Ni2Si (dinickel silicide) (#139)
functional: PBEsol
volume: 12.1 Å³ per atom
experiment: Ni2Si (P63/mmc): volume = 10.22 Å³/atom (diffraction)

Pd2In (Pnma)
functional: r2SCAN
volume: 16.5 Å³ per atom

VNiGa intermetallic (#194)
functional: PET-OMAD-S (machine-learned potential)
volume: 12.3 Å³ per atom

Mg2CdHgZn4Te8 (#38)
functional: SG4
volume: 30.7 Å³ per atom